Crystal & Symmetry & Functional & Calculated band gap [eV] & experiment \\
\hline
ZnScY & Pnma, no. 62 & r2SCAN & 0.00 & - \\
mercury(II) thiocyanate & C2/m, no. 12 & optB86b-vdW & 2.15 & - \\
Cu$_{2}$Sc & I4/mmm, no. 139 & r2SCAN & 0.00 & - \\
HgCaO$_{2}$ & R-3m, no. 166 & HSE06+D3 & 3.82 & - \\
Cr$_{8}$Sc$_{7}$LaTe$_{8}$O$_{48}$ & P-1, no. 2 & HSE06 & 4.22 & - \\
V$_{6}$ScGe$_{6}$ & P6/mmm, no. 191 & r2SCAN & 0.00 & - \\
Ga$_{5}$Sb$_{3}$Te$_{3}$ & Pmm2, no. 25 & r²SCAN+rVV10 & 0.29 & - \\
Ca2TcN3 & C2/c & r2SCAN & 0.00 & - \\
orthorhombic magnesium germanium nitride & Pna2$_{1}$, no. 33 & HSE06 & 4.18 & MgGeN2 (Pna21): band gap 4.28 eV (film, optical transmittance) \\
KSi$_{2}$N$_{3}$ & Cmc2$_{1}$, no. 36 & an optimally tuned hybrid & 5.85 & - \\
Al$_{2}$Sr$_{3}$N$_{4}$ & Pnna, no. 52 & HSE06 with spin-orbit coupling & 3.05 & - \\
arsenic pentaselenide & Fdd2, no. 43 & r²SCAN+rVV10 & 1.80 & - \\
KCa$_{7}$O$_{16}$ & P1, no. 1 & r²SCAN0 & 2.70 & - \\
BaMgO2 & P3121 & r2SCAN & 3.78 & - \\
Sn$_{2}$Sr$_{5}$P$_{6}$ & Pbam, no. 55 & DD-r²SCANH with spin-orbit coupling & 1.19 & - \\
SnNi$_{6}$Sc$_{12}$ & Im-3, no. 204 & r2SCAN & 0.00 & - \\
Cd2BeO3 & Cmc21 & HSE06 & 2.15 & - \\
Bi$_{3}$TeO$_{9}$B & P6$_{3}$, no. 173 & HSE06 & 4.03 & - \\
ordered Cu3Ta0.5Nb0.5Te4 & P-4m2 & r²SCAN+rVV10 & 1.11 & - \\
Cu2GeSe3 & Cc & HSE06 & 0.60 & band gap 0.81 eV (300 K, optical absorption edge) \\
Ba2MgO3 & C2/c & DD-r²SCANH with spin-orbit coupling & 6.24 & - \\
Al$_{2}$NbTi$_{3}$ & P-3m1, no. 164 & r2SCAN & 0.00 & - \\
Nb2MoO6 & P-31m & r²SCAN+rVV10 & 0.00 & - \\
t-platinum dibismuthide & - & rev-vdW-DF2 & 0.00 & band gap 0 eV (trigonal layered, metallic, no gap) \\